Computed values

[rev-vdW-DF2] calcium nitride (Ca2N) (space group #166): sliding energy barrier = 0.98 meV Å⁻², energy barrier for interlayer sliding at the more resistant gap if two exist = 0.98 meV Å⁻²
[HSE06] barium chromium tungsten oxide (Ba24Cr7WO48) (space group #8): calculated band gap with SOC = 1.87 eV
[r2SCAN] vanadium germanide (V5Ge) (space group #65): calculated Eg = 0.00 eV
[r2SCAN+rVV10] scandium titanium oxide (Sc2Ti2O7) (space group #227): energy separation to the next conduction band at the CBM = 0.37 eV, smallest energy separation to the next band among states near the valence band maximum = 0.00 eV, hole effective mass in the lightest direction = 1.15 mₑ, largest principal effective mass of holes = 1.15 mₑ, energy separation between the VBM and the opposite-spin valence band edge = 0.00 eV, energy separation to the next band at the valence band maximum = 0.00 eV
[r2SCAN] Sr2CuGe2O7 (space group #113): heat of formation = -2.18 eV/atom
[HSE06] melilite-type Ba2ZnGe2OS6: calculated Eg = 3.39 eV
[r2SCAN] Hf3BN2 (space group #71), interstitial lithium atom: E_bind (single Li interstitial) = -3.79 eV, voltage on addition of one Li atom = -3.79 V, relaxation volume Ω_rel of an interstitial lithium atom = 8.6 Å^3, ΔM_tot of the cell on adding one Li atom = 0.00 μB
[r2SCAN] Sr5Sn2Bi (space group I4/mcm), (101) surface (remark: perhaps lowered by a distortion): surface energy = 0.63 J/m^2
[r2SCAN] ordered Ge0.75Si0.25O2 (space group #154), (10-10) surface plane (remark: perhaps lowered by a distortion): surface energy = 1.55 J/m^2
[r2SCAN] Zr2V3Ru (space group P63/mmc): mean atomic volume = 16.5 Å³ per atom
[r2SCAN] magnesium titanium oxide (Mg2TiO4) (space group #91): calculated Eg = 3.97 eV
[r2SCAN] titanium iridium nitride (Ti3IrN) (space group #74), (031) surface plane: surface energy = 2.47 J/m^2
[r2SCAN] Ni2O3 (space group R-3): heat of formation = -1.09 eV/atom [observed: Ni2O3 (phase not stated): formation enthalpy = -489.5 kJ/mol]
[RPBE] Cu2MgSiSeS3 (space group #31), (010) surface plane: adsorption energy of atomic carbon at the GGA-RPBE level = 4.42 eV
[r2SCAN] AgPt5Se8 (space group F-43m), (111) surface, another cut: surface energy = 0.58 J/m^2
[r2SCAN+U] copper manganese vanadium oxide (CuMnVO4) (space group #63): mean atomic volume = 11.6 Å³ per atom [observed: volume = 11.67 Å³/atom (293 K, diffraction)]
[r2SCAN] magnesium gold antimonide (MgAuSb) (space group #216): mean atomic volume = 22.6 Å³ per atom
[r2SCAN+rVV10] LiGeSbTe3 (space group #156), (10-12) surface plane: surface energy = 0.34 J/m^2
[HSE06+D3] Bi2TeS2 (space group #160): calculated minimum direct energy gap = 0.90 eV, calculated band gap with SOC = 0.00 eV, calculated density = 7.52 g/cm^3, formation energy with respect to competing phases = 24 meV atom⁻¹
[G0W0@r2SCAN, with the vacuum from r2SCAN] calcium zirconium nitride (CaZrN2) (space group #166), (10-14) surface plane: depth of the G0W0 conduction band minimum below the vacuum level at the most stable surface = 2.62 eV, G0W0 ionization potential of the most stable surface = 4.11 eV
[self-consistent phonons (a learned potential corrected by r2SCAN, on DFT's structure as the potential relaxed it when warm)] BaGd2O4 (space group Pnma), temperature: 900: static frequency of the softest supercell mode at 900 K from SCPH with an r2SCAN-corrected MLIP = 37 cm^-1, SCPH static frequency of the lowest cell-doubling phonon at 900 K with an r2SCAN-corrected MLIP = 37 cm^-1, static frequency of the lowest-lying zone-centre optic mode at 900 K by SCPH with an interatomic potential corrected to the r2SCAN level = 45 cm^-1, σ^A (900 K, SCPH, r²SCAN-corrected MLIP, incl. zero-point motion) = 0.37, mean atomic volume at 900 K by SCPH with an r²SCAN-corrected machine-learned force field = 16.63 Å³ per atom, SCPH lattice vibrational free energy at 900 K (r2SCAN-corrected machine-learned force field) = -250.8 meV atom⁻¹
[r2SCAN] aluminum tantalum oxide (AlTa2O6) (space group #65): calculated density = 8.35 g/cm^3, formation energy with respect to competing phases = 41 meV atom⁻¹, atomization energy per atom = 7.12 eV/atom
[r2SCAN] Ti3NbIn2 intermetallic (space group #65): bulk modulus = 117 GPa
[r2SCAN+rVV10] chalcopyrite CuGaS2 (space group #122): heat of formation = -0.71 eV/atom